With MACE-MPA-0 (machine-learned potential), we obtain for trigonal HfGeSi₂O₈ in P3m1, no. 156 (P = 3 GPa) a volume of 21 Å³/atom. With non-SCC DFTB (tight binding), we obtain for orthorhombic silicon(IV) oxide in Cmce, no. 64 a volume of 16 Å³/atom. In experiments on SiO2 (P3221), the volume is 12.56 Å³/atom (diffraction). Calculations on trigonal bismuth sesquioxide in P3̄m1, no. 164 with MACE-MPA-0 (machine-learned potential) yield a volume of 16 Å³/atom. Measurements on Bi2O3 (P-421c) find a volume of 16.91 Å³/atom (diffraction). With PBE, we obtain for tetragonal silver tantalate a volume of 13 Å³/atom. Experimentally, AgTaO3 (R3c) has a volume of 12.10 Å³/atom (diffraction). Calculations on hexagonal PdAu₄Ag in P6̄m2, no. 187 (P = 9 GPa) with PET-MAD-S 1.6 (machine-learned potential) yield a volume of 16 Å³/atom. With PET-OMAD-S (machine-learned potential), we obtain for monoclinic Al₂Ga₂N₃P in Pm, no. 6 a volume of 13 Å³/atom. With LDA, we obtain for hexagonal LaH₂F in P6/mmm, no. 191 ([112̄0] axis strained uniaxially by +1.6%) a volume of 17 Å³/atom. Calculations on tetragonal SnHgSTe in P4/mmm, no. 123 with MACE-MPA-0 (machine-learned potential) yield a volume of 28 Å³/atom. Calculations on ScNbCS in R3m (-0.8% uniaxial strain along [0001]) with PET-OMAD-S (machine-learned potential) yield a volume of 14 Å³/atom. With PET-OMat-S (machine-learned potential), we obtain for hexagonal AlGaIn₂O₆ in P6̄m2, no. 187 (-2.25% (0001) biaxial strain) a volume of 11 Å³/atom. With MACE-MPA-0 (machine-learned potential), we obtain for monoclinic WTaN₂ in Cm, no. 8 (+1.6% (001) biaxial strain) a volume of 12 Å³/atom. Calculations on orthorhombic Sn₂Au₂CuAg in Immm, no. 71 (-1% (010) biaxial strain) with PET-OMAD-S (machine-learned potential) yield a volume of 19 Å³/atom. Calculations on Pb2Au in I4/mcm with r²SCAN yield a volume of 26 Å³/atom. In experiments on it, the volume is 25.13 Å³/atom (diffraction). With r²SCAN, we obtain for cubic TiSr₂GeO₆ in Fm3̄m, no. 225 a volume of 11 Å³/atom. With PBE, we obtain for GeSi5N8 in Pm (-2% uniaxial strain along [100]) a volume of 11 Å³/atom. With PET-OMat-S (machine-learned potential), we obtain for NaCl-type hafnium(IV) carbide (-3% (001) biaxial strain) a volume of 12 Å³/atom.